Simulation summary

A Ga-for-Ge substitution (site 3 of 3) in ordered Ge1.5Si1.5N4 in Pm (1 in 6) was studied in PET-MAD-S 1.6 (machine-learned potential), where its ΔE_sub equals 0.68 eV.
Within GGA-PBE, a neutral vacancy on the Nb sublattice in Zr3NbC4 in R-3m (32-atom cell) is found to have a mean radial shift ⟨Δr⟩ of the defect's first neighbours (negative if inward) of 0.087 angstrom and a maximum host-atom displacement of 0.092 angstrom.
A neutral vacancy on the O sublattice (next to 4 Al) in YAl3O6 in C2/m (30-atom cell) was studied in GGA-PBE, where its mean radial shift ⟨Δr⟩ of the defect's first neighbours (negative if inward) equals -0.007 angstrom and its maximum host-atom displacement equals 0.400 angstrom.
Within optB88-vdW, a Hf-for-Bi substitution in Ge2BiSbTe5 in R3m (1 in 4) (remark: doubtful: it includes the strain energy of another functional's geometry) is found to have a ΔE_sub of -1.01 eV.
A neutral Y vacancy in Be2YN2Br in P-6m2 (24-atom cell, from the pure elements) was studied in MACE-MPA-0 (machine-learned potential), where its defect formation enthalpy ΔHf equals 2.51 eV.
Al6SbP2As3 in P31m was studied in GGA-PBE, where its electron effective mass equals 0.16 mₑ.
Within PET-OMAD-S (machine-learned potential), YPbPS in P4/mmm is found to have a cell volume per atom of 23.6 A^3/atom.
A freestanding sheet of tetradymite-type Sb2SeTe2 (1 layer) was studied in HSE, where its VBM depth below vacuum equals 5.13 eV.
ZrCrRu2 in P4/mmm was studied in RPBE, where its magnetic moment per atom equals 0.57 Bohr magnetons per atom.
Within r²SCAN+SOC, Na2Au in I4/mcm is found to have a mean density of states in a window of roughly ±0.2 eV centred on EF of 0.297 states/eV per atom.
Within LDA, a neutral vacancy on the Ni sublattice in NiPtF6 in R-3 (32-atom cell) is found to have a mean radial shift ⟨Δr⟩ of the defect's first neighbours (negative if inward) of 0.061 angstrom and a maximum host-atom displacement of 0.068 angstrom.
a (11-20)-oriented AsP surface in R3m (9.1 Å film) was studied in PBE+D3(BJ), where its computed energy band gap equals 0.22 eV. Measurements on bulk AsP (alloy, Cmce) find a band gap of 0.23 eV (FTIR absorption).
Within GGA-PBEsol, the (001) surface of RhSn in P213 (7.7 Å film) is found to have a surface energy σ of 1.21 J/m2.
Within r²SCAN, a (010)-oriented La2GaAl2As surface in Imm2 (8.7 Å film) is found to have a mean density of states in a window of roughly ±0.2 eV centred on EF of 0.537 states/eV per atom.
a (11-20)-oriented Ti2VCN2 surface in P3m1 (7.4 Å film) was studied in r²SCAN, where its mean density of states in a window of roughly ±0.2 eV centred on EF equals 0.461 states/eV per atom.
Fe4Co in I4/mmm was studied in AM05, where its magnetic moment per atom equals 2.34 Bohr magnetons per atom.
Within LAK, a Nb-for-Mo substitution in a sheet of ZrMo2O8 (zirconium molybdate) (25% Nb) (remark: doubtful) is found to have an EA of 7.52 eV.
ordered Hf0.5Zr0.5Cl4 in P2 was studied in LDA (remark: doubtful: it includes the strain energy of another functional's geometry), where its heat of formation equals -2.03 eV/atom.
ordered Na2Si0.5Ge0.5S3 in Cm was studied in r²SCAN, where its harmonic average of the effective mass of holes over crystal directions equals 1.546 mₑ.
Ni3Al4 in C2/m was studied in vdW-DF2 (remark: doubtful: it includes the strain energy of another functional's geometry), where its heat of formation equals -0.39 eV/atom.
Within LDA, GeSSe in P3m1 is found to have a cell volume per atom of 20.0 A^3/atom.
Within LDA, a (11-20)-oriented film of CoFe (about 9 Å thick, with Mo for the outermost Fe) is found to have a mean density of states in a window of roughly ±0.2 eV centred on EF of 1.664 states/eV per atom, a near-EF spin polarization of 1.15 % and a maximum local spin moment of 1.531 μ_B.
ordered Sn0.75Ge0.25SSe in P3m1 was studied in PBE+D3(BJ), where its bulk modulus K equals 36 GPa.
Within HSE06@PBE, a (11-20)-oriented ordered In0.5Al0.5P0.5As0.5 surface in R3m (8.2 Å film) is found to have a computed lowest direct bandgap of 2.076 eV.